DFT results

Ba2Zn2GeSn [P-6m2], +1.5% uniaxial strain along [0001]
functional: SevenNet-l3i5 (machine-learned potential)
volume: 30.8 Å³/atom

ReCoGe [P-62m, #189]
functional: PBEsol
volume: 12.7 Å³/atom

NiPtPdSi3 [P4mm, #99], at 20 GPa
functional: PBEsol
volume: 12.0 Å³/atom

Ta2WMoN4 [P3m1, #156]
functional: r²SCAN-L
volume: 10.6 Å³/atom

Ca2AuCu4As3 [P-4m2], +2.4% biaxial strain in the (001) plane
functional: PET-OMAD-S (machine-learned potential)
volume: 17.6 Å³/atom

InAlSbAs [R3m]
functional: r²SCAN
volume: 28.9 Å³/atom

WNi4 [I4/m, #87]
functional: PBEsol
volume: 11.3 Å³/atom
lab value: volume 11.67 Å³/atom (diffraction)

TiAg [Pm-3m, #221]
functional: HSE06
volume: 17.7 Å³/atom
lab value: TiAg (P4/mmm): volume 17.17 Å³/atom (diffraction)

HfZr3O8 [P1], +0.75% biaxial strain in the (001) plane
functional: r²SCAN
volume: 11.4 Å³/atom

Ni3Ag2PtCu9 [Cm]
functional: PET-OMat-S (machine-learned potential)
volume: 12.8 Å³/atom

MnBr2 (manganous bromide) [C2/m, #12]
functional: rVV10
volume: 26.7 Å³/atom

ScV2Ga4 [I4/mmm, #139]
functional: r²SCAN+rVV10
volume: 15.2 Å³/atom

SrMnAs2 [I4/mmm, #139], at 1.5 GPa
functional: PBEsol
volume: 20.9 Å³/atom

Nb7Pt [I4/mmm, #139]
functional: r²SCAN
volume: 17.5 Å³/atom

MgTaRuCu [F-43m, #216]
functional: HSE06
volume: 14.9 Å³/atom

W6PtRh [P4/mmm, #123], -1% uniaxial strain along [001]
functional: PET-OMat-S (machine-learned potential)
volume: 15.7 Å³/atom

CdGaSbS [R3m, #160]
functional: HSE06
volume: 27.3 Å³/atom

In5P2As3 [I-4m2], +1.6% biaxial strain in the (110) plane
functional: SOGGA11
volume: 28.2 Å³/atom

W3MoCu2Al10 [P4/mmm, #123], +1% biaxial strain in the (001) plane
functional: EAM (force field)
volume: 16.2 Å³/atom

NbPdAg [I4mm, #107]
functional: rSCAN
volume: 16.6 Å³/atom

LuScSi [I4/mmm, #139]
functional: r²SCAN
volume: 21.7 Å³/atom

LaAg2Si2 [I4/mmm, #139]
functional: r²SCAN
volume: 19.8 Å³/atom
lab value: volume 19.63 Å³/atom (diffraction)

Pb3SnS4 [Pm-3m, #221]
functional: r²SCAN
volume: 26.1 Å³/atom

LiKPb2Cl6 [R3]
functional: SevenNet-l3i5 (machine-learned potential)
volume: 30.6 Å³/atom